{"formula": "tetragonal AgTaO3 (silver tantalate)", "sg": "P4/mbm, tetragonal", "observed": "AgTaO3 (R3c): volume = 12.10 Å³/atom (diffraction)", "xc": "PBE", "volume per atom [Å³ per atom]": 12.5}
{"formula": "tetragonal SrMnPbBi", "sg": "I4/mmm, tetragonal", "xc": "PBEsol", "remark": "not the ground state", "magnetization M [μB per atom]": 0.98}
{"formula": "tetragonal BaCa2PbO", "sg": "P4/mmm, tetragonal", "case": "+1% biaxial strain in the (100) plane, other dimensions held", "xc": "SevenNet-0 (machine-learned potential)", "energy difference ΔE with respect to the unstrained lattice [meV atom⁻¹]": 1.556, "average in-plane normal stress (+ tensile, − compressive) [GPa]": 0.878}
{"formula": "C40 chromium disilicide", "case": "-2.4% uniaxial strain along [0001]", "observed": "unstrained CrSi2 (P6222): band gap = 0.35 eV", "xc": "GW (G0W0 from PBE)", "calculated VBM–CBM gap [eV]": 0.47}